1. Cs2GeTe2S in P-1: r²SCAN+rVV10 calculated direct band gap 1.13 eV
2. CsRbS in P4/nmm: r²SCAN+rVV10 theoretical density 3.71 g/cm³, energy above the lowest-energy combination of other phases 33 meV per atom, atomization energy per atom 2.80 eV atom⁻¹
3. ScPd2Ge in Fm-3m: r2SCAN meta-GGA theoretical density 8.58 g/cm³, energy above the lowest-energy combination of other phases 92 meV per atom, atomization energy per atom 4.81 eV atom⁻¹, density of states at the Fermi level 0.43 per eV per atom
4. KTcO3 in Pm-3m: r²SCAN, from the optical spectrum intraband plasma energy ħω_p 4.11 eV
5. SrPd2Cd2 in I4/mmm: r2SCAN meta-GGA lowest principal value of ρe-ph at 300 K from the r2SCAN functional 7.57 μΩ·cm, r2SCAN electrical resistivity anisotropy ratio (max/min) 1.47, electrical resistivity due to phonon scattering at 77 K, calculated with Ziman's formula and the r2SCAN functional 1.74 μΩ·cm, temperature coefficient of resistivity (TCR) due to electron-phonon scattering at 300 K, calculated with r2SCAN 0.34 % per K, Drude relaxation time at 300 K 23.5 fs, ħω_p (r²SCAN) 4.96 eV
6. RbNbOCl4 in C2: r²SCAN+rVV10 theoretical density 3.25 g/cm³, energy above the lowest-energy combination of other phases 2 meV per atom, atomization energy per atom 4.36 eV atom⁻¹
7. antiperovskite Ca3SnO in Pm-3m: HSE06 hybrid DFT calculated direct band gap 0.37 eV
8. RbZr3C2O2 in P3m1, wavelength: 633, thickness: 10: DFT (PBEsol) minimum ħω_p over polarizations 0.13 eV, width of the transparency window above the lowest plasmon 0.09 eV, reflectivity at 633 nm 38 %, −ε1/ε2 at 633 nm 0.00, L* 56, a* (redness/greenness) 16
9. TlPSe2S in P4_2/mnm: r²SCAN, of the electrons alone Δn 0.341, refractive index n 2.703
10. Cu2In in Fd-3m: r2SCAN meta-GGA V/N 14.6 Å3/atom
11. GdNiH3 in Cmcm: r2SCAN meta-GGA formation energy -0.54 eV atom⁻¹
12. TlInI2 in Amm2: r²SCAN, without spin-orbit coupling electron effective mass m* 0.26 m_0
13. Pr3Ta2N6 in I4/mmm: r2SCAN meta-GGA (remark: 4f moments left out) magnetic moment 0.00 μ_B/atom
14. BeICl in Pbam: r²SCAN+rVV10 magnetic moment 0.00 μ_B/atom
15. AcRu2As2 in I4/mmm: r2SCAN meta-GGA calculated band gap 0.00 eV
16. Ba2La2ZnW2O12 in R-3: HSE06 hybrid DFT calculated direct band gap 4.75 eV; vs experiment: band gap 3.75 eV (powder, diffuse reflectance)
17. RbScH4 in P4/mmm: r2SCAN meta-GGA magnetic moment 0.00 μ_B/atom
18. KSnSeCl in Pmn21: evGW0 from r²SCAN minimum vertical QP gap in eigenvalue-only self-consistent GW with fixed W (evGW0) 1.86 eV
19. ZrMnGe in Pnma: r2SCAN meta-GGA V/N 17.1 Å3/atom
20. MgNiGa5 in P4/mmm: r2SCAN meta-GGA bulk modulus B0 80 GPa
21. YSeCl in Pmmn: DD-r²SCANH with spin-orbit coupling calculated band gap 3.94 eV
22. IrSiAs in Pmn21: HSE06 hybrid DFT calculated band gap 0.32 eV
23. Sc2Ni2Sn in P4/mbm: r²SCAN+rVV10, from the optical spectrum intraband plasma energy ħω_p 4.32 eV
24. Na3VO4 in P2_1: HSE06, on the structure from r²SCAN, of the electrons alone, at long wavelengths refractive index n (HSE06) 1.619, birefringence at the HSE06 level 0.016